1. titanium(III) nitride (P6_3/mmc): DFT-PBEsol a-axis lattice constant 2.906 Å, lattice parameter c 10.50 Å, ρ 5.352 g/cc, average nearest-neighbor distance 2.119 Å, shortest N–neighbor distance in the first coordination shell 2.107 Å, longest N bond length in the first coordination shell 2.154 Å [experimental value: TiN (face-centred cubic, Fm-3m): density 5.4 g/cm³ (298 K)]
2. LaNi2Sn2 (I4/mmm), at 2 GPa: DFT-r2SCAN a-axis lattice constant 4.439 Å, lattice parameter c 10.36 Å, ρ 8.030 g/cc, average nearest-neighbor distance 2.682 Å, shortest Sn–neighbor distance in the first coordination shell 2.500 Å, longest Sn bond length in the first coordination shell 2.500 Å [experimental value: LaNi2Sn2 (CeAl2Ga2 type, I4/mmm) at ambient pressure: a = 4.461, c = 10.19 Å]
3. Ge3Si3N8 (C2), +0.75% biaxial strain in the (010) plane: MACE-MPA-0 (machine-learned potential) atomic volume 10.8 Å3/atom
4. Zr4CoNi3Si4 (Pm): MACE-MPA-0 (machine-learned potential) atomic volume 15.1 Å3/atom
5. Ga4PN3 (P-43m), under 5 GPa: SevenNet-l3i5+D3(BJ) (machine-learned potential) wavenumber of the lowest-lying optical phonon at the Brillouin zone centre (negative if imaginary) 137.4 1/cm
6. neodymium monoantimonide (I4/mmm), applied [100]–[001] shear of +1.5%: DFT-PBEsol magnetic moment per atom 0.00 μB/atom [experimental value: unstrained NdSb (Fm-3m): saturation moment per atom 1.405 μB (single crystal, in a saturating field, 1.8 K, high-field magnetization)]
7. tantalum(IV) selenide, 2D sheet, +1.5% uniaxial strain along the shortest lattice vector: DFT-PBEsol average nearest-neighbor distance 2.579 Å, vertical height h between the lowest and highest atoms 3.326 Å, shortest Se–neighbor distance in the first coordination shell 2.579 Å, longest Se bond length in the first coordination shell 2.593 Å, in-plane strain perpendicular to the loading direction -0.532 %
8. HfVMn (Imma), uniaxial [001] strain of +1%: DFT-PBE a-axis lattice constant 5.021 Å, lattice parameter b 5.112 Å, lattice parameter c 7.126 Å, ρ 10.33 g/cc, average nearest-neighbor distance 2.658 Å, shortest Hf–neighbor distance in the first coordination shell 2.936 Å
9. KMgAs (P4/nmm), +3% biaxial strain in (100), no Poisson relaxation: DFT-PBE (remark: without LO-TO splitting) ω_max(Γ) 279 1/cm
10. Pb5C4Ge (R3m), under 5 GPa: DFT (LDA) DOS within ~0.2 eV of EF 0.164 states/eV per atom
11. Sn2SSe (Pmc2_1): DFT (LDA) (remark: doubtful: it includes the strain energy of another functional's geometry) heat of formation -0.47 eV atom⁻¹
12. Pb3GeSn2 (Imm2), applied [100]–[010] shear of +3%: revTPSS calculated band gap 0.00 eV